Calculated properties

Si4GeC3 [P3m1] was studied in DFT-LDA, where its E_f equals 0.0 eV/atom. Within SevenNet-0+D3(BJ) (machine-learned potential), neutral In(Zn) in ZnIn2S4 [Fd-3m] (28-atom supercell, elemental reference states) is found to have an energy of formation of 0.5 eV. LiGaSe2 [I-42d] was studied in DFT (PBEsol), where its lowest zone-centre optic mode frequency (negative when imaginary) equals 64.93 cm-1. Within DFT (PBE), the (10-10) surface of TaSiC2 [P63mc] (5.6 Å film) is found to have an avg. NN distance r_NN of 1.893 angstrom, a slab thickness between the outermost nuclei of 5.130 angstrom and a minimum nearest-neighbour distance of 1.823 angstrom. The (11-20) surface of CdZnTe2 [R3m] (6.8 Å film) was studied in PBE0@PBE, where its IP equals 6.1 eV. Within DFT (PBEsol), In2Ga2AlAs3P2 [Cm] is found to have a m_h* (harmonic average over directions) of 0.118 m_e and an energy relative to the composition-weighted average of In2Ga2AlP5 and In2Ga2AlAs5 in their Cm forms of 6.612 meV/atom. Within DFT (PBEsol), CdZn3S3O [Amm2] is found to have a density ρ of 4.543 g/cc, an avg. NN distance r_NN of 2.204 angstrom, a unit cell dimension a of 3.711 angstrom, a unit-cell edge length b of 9.313 angstrom, a lattice constant c of 8.899 angstrom and a mean nearest-neighbour (NN) distance of oxygen for a coordination number of 4 of 2.086 angstrom. a rocksalt ScSb(110) slab [Fm-3m] (10.2 Å slab) was studied in DFT-LDA, where its calculated band gap equals 0.0 eV. HfZrS4 [C2/m] was studied in SevenNet-l3i5+D3(BJ) (machine-learned potential), where its volume equals 22 Å^3/atom. Within r2SCAN meta-GGA, Er(Ti) in TiO2 [P6222] (1 out of 9) (remark: doubtful: it includes the strain energy of another functional's geometry) is found to have a substitution energy of 2.2 eV. ordered W0.5Mo0.5N [P63/mmc] was studied in r2SCAN+SOC, where its N(E) within ~0.4 eV of E_F equals 0.379 states/eV per atom. In substituting for Ga in GaAl [Aem2] (1 in 16) was studied in optB88-vdW, where its N(E) within ~0.4 eV of E_F equals 0.213 states/eV per atom. Zr2TaC2N [I4/mmm] was studied in DFT (PBEsol), where its E_f equals -1.1 eV/atom. IrPt3 [Pm-3m] was studied in PET-OMAD-S (machine-learned potential), where its enthalpy of mixing ΔH_mix with respect to pure Fm-3m platinum and Fm-3m iridium equals 63.29 meV/atom. a MoGe(001) slab [P213] (4.9 Å slab) was studied in DFT (PBE) (remark: doubtful: it includes the strain energy of another functional's geometry), where its surface energy σ equals 1.5 J/m2. SbI3ClF7 [P1] was studied in PBE+D3(BJ), where its energy relative to the composition-weighted average of SbI3Cl8 and SbI3F8 in their P-1 forms equals 15.01 meV/atom. Within PBE+D3(BJ), BiSbSeTe2 [R3m] is found to have a shear modulus (VRH average) of 24.56 GPa, a Young's modulus (Voigt–Reuss–Hill average) of 60.90 GPa, a C11 of 82.84 GPa, a C12 of 20.03 GPa, a C13 of 26.38 GPa and a C33 of 48.28 GPa. Within DFT (PBE), Bi(Pb) in a sheet of PbFI (in-plane biaxial strain ε = +1.5%, substitution fraction 1/8) is found to have a total spin magnetic moment of the cell of 1 μ_B and a highest spin moment of any atom of 0.307 μ_B. Within r2SCAN+D4, an α-cristobalite SiO2(001) slab (12.4 Å slab) is found to have a CBM depth below vacuum of 4.2 eV. Experimentally, SiO2 (amorphous) has an electron affinity of 0.9 eV (300 K, approximate). Within DFT (PBE), Zn(Ag) (site 4 of 5) in Li3Ag5 [P3m1] (5% Zn-doped) is found to have a unit cell dimension a of 2.933 angstrom, a lattice constant c of 18.58 angstrom, an average nearest-neighbor distance at the 12-coordinate dopant site of 2.889 angstrom and a volume change per atom of -0.676 %. a rutile HfO2(001) slab (4.8 Å slab) was studied in DFT (PBEsol) (remark: doubtful: it includes the strain energy of another functional's geometry), where its surface energy σ equals 2.6 J/m2. Within r2SCAN+SOC, Hf(Sc) in Sc [Fm-3m] (1 out of 27) is found to have a N(E) within ~0.4 eV of E_F of 1.718 states/eV per atom. As substituting for Se in Hg4Te3Se [P-43m] (1 in 4) was studied in vdW-DF-cx (remark: doubtful: it includes the strain energy of another functional's geometry), where its substitution energy equals 1.0 eV. Within DFT (PBEsol), a CaB6(110) slab [Pm-3m] (5.9 Å slab) (remark: doubtful) is found to have an electron work function of 5.1 eV. When CaB6 (Pm-3m) is measured, the work function is 2.86 eV (Richardson constant 2.6 A/cm2K2). Within vdW-DF-C09, ordered In0.25Al0.375Ga0.375As [C2] is found to have a m_h* (harmonic average over directions) of 0.120 m_e. GaAl2AsSb2 [Imm2] was studied in rSCAN, where its m_e* equals 0.17 m_e. A two-dimensional (2D) nanosheet of β-InSe (thickness 1 layer) was studied in PBE+D3(BJ), where its CBM depth below vacuum equals 4.3 eV. In experiments on InSe (layered, R3m), the electron affinity is 4.45 eV (few layers). Neutral Ti(Hf) in Hf2TiS6 [C2/m] (27 atoms/cell) was studied in DFT (PBEsol), where its calculated largest gap near E_F equals 0.375 eV and its calculated HOMO-LUMO energy gap ΔE_HL equals 0.375 eV. Within r2SCAN+rVV10, Ge2Sb2Se3S2 [Cm] (remark: doubtful: it includes the strain energy of another functional's geometry) is found to have an E_f of -0.2 eV/atom. a Nb2W2Mo(100) slab [C2/m] (12.9 Å slab) was studied in DFT-LDA, where its electron work function equals 3.9 eV. Within DFT (PBEsol), a EuB6(110) slab [Pm-3m] (8.8 Å slab) (remark: doubtful) is found to have a N(E) within ~0.2 eV of E_F of 0.519 states/eV per atom and a spin polarisation in the vicinity of the Fermi level of 62.73 %. A neutral Y vacancy in YScAlN3 [P3m1] (24-atom cell) was studied in DFT (PBEsol), where its mean outward NN displacement Δr around the defect equals 0.108 angstrom and its largest displacement of a host atom equals 0.127 angstrom.